DFT results

Formula & Space group & Case & Functional & E_vac − EF [eV] & observed \\
\hline
Cu2MnTi3S8(10-11) & #166 & top layer a half-occupied layer of Ti, then Cu & DFT-r2SCAN & 4.46 & - \\
Ni2AlO4(100) & #227 & top layer Ni2O4, then Al & DFT-r2SCAN & 5.56 & - \\
PrNi2In & Pmma & (101) surface, ending in Ni over In & DFT-r2SCAN & 4.20 & - \\
CoPt7(100) & #225 & top layer CoPt3, then 4 Pt & DFT-r2SCAN & 5.44 & - \\
Ba3AlO(100) & #221 & top layer a half-occupied layer of Ba2O, then BaAl & r²SCAN+rVV10 & 2.07 & - \\
6R-TaSe2 & R3m & (0001) surface, ending in Se over Ta & r²SCAN+rVV10 & 4.83 & TaSe2 (P63/mmc): work function = 5.5 eV (film, 4 layers, in-situ ultraviolet photoemission) \\
CaScMg6(10-11) & #187 & top layer 2 Mg, then 2 Mg and ScMg & DFT-r2SCAN & 3.47 & - \\
SrPt2Ge2(101) & #129 & top layer a half-occupied layer of Sr, then PtGe & DFT-r2SCAN & 2.97 & - \\